First-principles data

We ran LDA on ordered MgSn0.5Ge0.5O3 [#146] and found that its calculated band gap is 2.57 eV. When CoPt2Ni [P3m1] (+3% biaxial strain in the (0001) plane, other dimensions held) is calculated with WC, the density of states within about 0.2 eV of the Fermi level is 1.218 states/eV per atom, the mean Fermi velocity is 2.997 10⁵ m/s, the spin polarisation near the Fermi level is -64.82 % and the largest spin moment on one atom is 2.010 μB. We ran LDA on RuCuBC [#38] and found that its calculated band gap is 0.00 eV. When RbW2O6 [#227] ((001) plane strained biaxially by +1.6%, remaining dimensions unchanged) is calculated with LDA, the calculated band gap is 0.00 eV. We ran MACE-MPA-0 (machine-learned potential) on MnAs [#194] (initial space group P63/mmc) and found that its energy relative to the Pnma structure is 25.24 meV/atom. When alpha-cristobalite SiO2 [#92] is calculated with GW (G₀W₀@PBEsol), the calculated smallest direct gap is 8.765 eV. Measurements on SiO2 (P42/mnm) find an optical gap of 8.75 eV (single crystal, 290 K, optical absorption threshold). When Ruddlesden–Popper Ca3Mn2O7 [#36] (under uniaxial strain of +1.5% in the [001] direction) is calculated with r²SCAN, the lattice constant a is 19.31 Å, the lattice constant b is 5.225 Å, the lattice constant c is 5.332 Å, the density is 4.224 g/cm³, the mean distance to the nearest neighbour is 1.999 Å and the shortest distance from Mn to its first shell of neighbours is 1.890 Å. Measurements on Ca3Mn2O7 (Cmc21) find a = 19.418, b = 5.242, c = 5.235 Å (298 K, diffraction, on the paper's own axes). We ran PBE+D3(BJ) on wurtzite AlP [#186] and found that its calculated band gap is 1.94 eV. In the lab, AlP (zincblende, F-43m) shows a band gap of 2.52 eV (300 K, indirect). When ZnSnN2 [#187] is calculated with PBE+D3(BJ), the volume is 14.8 Å³ per atom. When anti-CdCl2-type Cs2O ((0001) biaxial strain, ε = +1%) is calculated with AM05, the calculated smallest direct gap is 1.392 eV. Measurements on unstrained Cs2O (R-3m) find a smallest direct gap of 2.2 eV (powder, 4.2 K, optical absorption). When Cr2TiS4 [#12] is calculated with PBEsol, the lattice constant a is 12.56 Å, the lattice constant b is 3.375 Å, the lattice constant c is 5.983 Å, the density is 4.161 g/cm³, the mean distance to the nearest neighbour is 2.358 Å and the β of the conventional cell is 118.1 °. When TiCoAl2 [#31] is calculated with PBEsol, the density of states within about 0.2 eV of the Fermi level is 0.586 states/eV per atom. We ran PBEsol on Pb2HfSnO6 [P4/mmm] and found that its lowest optical phonon at the zone centre (negative if imaginary) is -113.1 cm⁻¹. When ScAgSTe [#25] is calculated with r²SCAN, the calculated band gap is 0.23 eV. We ran PBEsol on Hf5C2N3 [#139] (under uniaxial strain of +1.2% in the [001] direction) and found that its volume is 11.8 Å³ per atom. When WMn [Cmm2] is calculated with PBEsol, the formation energy is 0.14 eV per atom. We ran LDA on Pb2SnS2Se [Imm2] (-2% uniaxial strain along [100]) and found that its energy relative to the unstrained cell is 2.238 meV/atom and its uniaxial stress, positive in tension is -1.433 GPa. We ran PW91 on ordered In0.5Ga0.5S [#123] and found that its bulk modulus is 60 GPa. When TaSi5Ge6 [#5] is calculated with PBEsol, the formation energy is 0.29 eV per atom. When Nb2W2Mo [Cm] (+3% biaxial strain in the (001) plane, other dimensions held) is calculated with TPSS, the density of states within about 0.2 eV of the Fermi level is 0.548 states/eV per atom. When SnO2 [#15] is calculated with PBE, the density is 4.927 g/cm³, the mean distance to the nearest neighbour is 1.986 Å, the lattice constant a is 10.02 Å, the lattice constant b is 5.600 Å, the lattice constant c is 7.433 Å and the β of the conventional cell is 103.0 °. In the lab, SnO2 (tetragonal, P42/mnm) shows a density of 6950 kg/m³, or 6.95 g/cm³ (293 K). When L12 PdAu3 is calculated with PBEsol, the volume is 16.3 Å³ per atom. When Ga5AlP6 [#8] is calculated with PBE, the formation energy is -0.44 eV per atom. We ran PET-OMat-S (machine-learned potential) on Sr2HfMnO6 [#123] ((001) biaxial strain, ε = +2.4%) (remark: not the ground state) and found that its volume is 13.6 Å³ per atom. When Pb2ZrHfO6 [Cm] is calculated with mBJ (remark: doubtful), the mean electron effective mass is 0.43 electron masses. We ran PBEsol on GeSi2 [#164] ((0001) biaxial strain, ε = -2%) and found that its lattice constant a is 3.817 Å, its lattice constant c is 9.607 Å, its density is 3.529 g/cm³, its mean distance to the nearest neighbour is 2.349 Å, its shortest distance from Si to its first shell of neighbours is 2.342 Å and its longest distance from Si to its first shell of neighbours is 2.357 Å. We ran PBE on TaSbO5 [Pm] (+2.4% uniaxial strain along [010]) and found that its lattice constant a is 3.887 Å, its lattice constant b is 3.955 Å, its lattice constant c is 6.852 Å, its density is 6.290 g/cm³, its mean distance to the nearest neighbour is 1.958 Å and its shortest distance from Sb to its first shell of neighbours is 1.961 Å. We ran LDA on Sc2InN3 [I4/mmm] and found that its volume is 11.4 Å³ per atom. When w-BN [P63mc] (+1.5% uniaxial strain along [0001]) is calculated with r²SCAN (remark: without LO-TO splitting), the highest zone-center phonon frequency is 1134 cm⁻¹. Experiment gives unstrained BN (hexagonal, AA' stacking, P63/mmc) a highest zone-centre phonon of 1366 cm⁻¹ (Raman spectroscopy). When SrCaHfIrO6 [#82] is calculated with PW91 (remark: doubtful: it includes the strain energy of another functional's geometry), the formation energy is -2.50 eV per atom. We ran PET-MAD-S 1.6 (machine-learned potential) on Mo2ZrN3 [#194] and found that its formation energy is -0.80 eV per atom. When a sheet of Hf2S3Se (+1.5% uniaxial strain in its plane, at right angles to a shortest lattice vector) is calculated with RPBE, the ionization potential is 6.05 eV.